Calculated properties

[GGA-PBE] Ag2MoO4 (space group Fd-3m): atomic volume = 15 Å³ per atom; vs experiment: volume 14.45 Å³/atom (298 K, diffraction)
[RPBE] strontium bismuth niobium oxide (space group #36) (remark: the highest polar mode's): frequency of the q = 0 transverse optical mode = 826 1/cm
[revPBE+D3] ErPt₂ Laves phase: atomic volume = 18 Å³ per atom; vs experiment: volume 18.11 Å³/atom (diffraction)
[DFT-LDA] alpha-VIr (space group Cmmm): unit cell dimension a = 5.729 Å, lattice parameter b = 6.622 Å, unit cell dimension c = 2.760 Å; vs experiment: a = 5.791, b = 6.756, c = 2.796 Å (diffraction, on the paper's own axes)
[r2SCANh] CsCl-type LuPd: E_f = -1.0 eV per atom
[optB86b-vdW] hexagonal Pd₂Ge: E_f = -0.5 eV per atom
[optB86b-vdW] chalcopyrite silver selenogallate: shear modulus (isotropic average) = 13.7 GPa, polycrystalline Young's modulus E = 38.0 GPa, Poisson coefficient ν in the isotropic approximation = 0.383, stiffness matrix element C11 = 70.4 GPa, stiffness matrix element C12 = 46.7 GPa, stiffness matrix element C13 = 47.5 GPa; vs experiment: C11 80.1 GPa (inelastic neutron scattering), C12 51.6 GPa (inelastic neutron scattering), C13 52.6 GPa (inelastic neutron scattering)
[r²SCAN] rock-salt yttrium monoantimonide: Poisson coefficient ν in the isotropic approximation = 0.240, stiffness matrix element C12 = 19.9 GPa, stiffness matrix element C13 = 19.9 GPa
[optB86b-vdW] Ba₃Dy₂P₄S₁₆ (space group #60) (remark: 4f levels left out): computed min. direct gap = 2.26 eV
[revPBE+D3] Nb₅Ge₃ (space group #140): unit cell dimension a = 10.058 Å, unit cell dimension c = 5.053 Å; vs experiment: a = 10.146, c = 5.136 Å (W5Si3 type)
[r²SCAN] η-TiNi3 (space group P63/mmc): atomic volume = 11 Å³ per atom; vs experiment: volume 11.67 Å³/atom (diffraction)
[optB88-vdW] MoSi2-type OsAl₂: atomic volume = 14 Å³ per atom
[PBE0] CaZn₂N₂ (space group #164), single point on the r2SCAN geometry: computed energy gap = 2.5 eV; vs experiment: band gap 1.9 eV (crystalline CaZn2N2, powder, 300 K, optical absorption)
[revPBE] apatite pentacalcium fluoride triphosphate: shear modulus (isotropic average) = 35.9 GPa, polycrystalline Young's modulus E = 92.0 GPa, Poisson coefficient ν in the isotropic approximation = 0.281, stiffness matrix element C11 = 110 GPa, stiffness matrix element C12 = 27.7 GPa, stiffness matrix element C13 = 57.3 GPa; vs experiment: shear modulus 46.6 GPa (fluorapatite, isotropic polycrystal average), Young's modulus 120 GPa (single crystal), Poisson's ratio 0.27 (fluorapatite, isotropic polycrystal average), C11 143.4 GPa (fluorapatite, sonic velocity), C12 44.5 GPa (fluorapatite, single crystal, 298 K, natural crystal, ultrasonic pulse superposition), C13 56 GPa (fluorapatite, 298 K)
[SCAN] dipotassium monosulfide (space group #225): atomic volume = 33 Å³ per atom; vs experiment: volume 33.65 Å³/atom (diffraction)
[r2SCAN+rVV10, corrected for spin-orbit coupling] C14 HfAl₂ (space group #194): E_f = -0.5 eV per atom
[HSEsol] Ag8SnSe6 (space group Pmn21) (remark: it relaxed far from the starting structure): unit cell dimension a = 7.922 Å, lattice parameter b = 7.764 Å, unit cell dimension c = 10.926 Å; vs experiment: a = 7.917, b = 7.822, c = 11.045 Å (on the paper's own axes)
[HSE06+D3] trinickel diborate kotoite (remark: D3 may have made this false): computed energy gap = 4.9 eV
[r²SCAN] AlB2-type MgB2 (space group P6/mmm): unit cell dimension a = 3.067 Å, unit cell dimension c = 3.502 Å; vs experiment: a = 3.086, c = 3.528 Å (powder XRD)
[HSEsol] dicalcium magnesium disilicate (space group #113): stiffness matrix element C33 = 164 GPa, stiffness matrix element C44 = 26.2 GPa, stiffness matrix element C66 = 64.1 GPa; vs experiment: C33 151 GPa (295 K, piezoelectric resonance), C44 30 GPa (295 K, piezoelectric resonance), C66 54 GPa (295 K, piezoelectric resonance)
[B3LYP] HgIn2Te4 (space group I-42m): atomic volume = 39 Å³ per atom; vs experiment: HgIn2Te4 (I-4): volume 33.81 Å³/atom (diffraction)
[HSE06+D3] A15 V₃Sn (remark: in its own antiferromagnetic order): total magnetic moment per atom = 0.0 μB per atom
[PBE+D3] epsilon-cobalt monosilicide: Co spin moment = 0.00 μB
[HSEsol] rock-salt strontium monoxide (space group #225): unit cell dimension a = 5.103 Å; vs experiment: a = 5.16 Å (rocksalt, 298 K)